Computed values

| crystal | symmetry | system | theory | remark | result | observed |
|---|---|---|---|---|---|---|
| ZrO2 | P42/nmc | +4.5% shear strain between [100] and [001] | HSE06 hybrid DFT | - | calculated bandgap energy 5.7 eV | unstrained ZrO2 (tetragonal, P42/nmc): band gap 5.8 eV |
| AlAsO4 | P3121 | -0.75% biaxial strain in the (0001) plane | DFT (PBEsol) | - | average volume per atom 14 A^3/atom | unstrained AlAsO4 (P3121): volume 13.68 Å³/atom (diffraction) |
| tetragonal Ba2AgCuTe2F2 | P-4m2 | at p = 4 GPa | r2SCAN meta-GGA | - | cell length a 4.442 Å; c 9.088 Å; density 6.845 g/cm³; mean nearest-neighbour (NN) spacing 2.687 Å; minimum first-shell distance around Cu 2.752 Å; maximum first-shell bond length around copper 2.752 Å | - |
| Sc$_{2}$VAlN | P4/mmm | - | r2SCAN meta-GGA | - | magnetic moment per atom 0.4 μ_B/atom | - |
| InSnCrF$_{6}$ | P3 | - | r2SCAN+rVV10 | doubtful | bulk elastic modulus 25 GPa | - |
| Nb2WB6 | R-3m | on the lattice of Mo2WB6 | rMS-RPBEl | - | calculated bandgap energy 0.0 eV | - |
| NbN | R3m | - | r2SCAN-L | - | calculated bandgap energy 0.0 eV | NbN (δ, cubic, Fm-3m): band gap 0 eV (a metal, no gap) |
| PdNi$_{3}$Si$_{4}$ | Amm2 | (100) plane strained biaxially by -1% | HSE12s | - | electronic DOS in a window of about ±0.2 eV centered on the Fermi energy 0.201 states/eV per atom | - |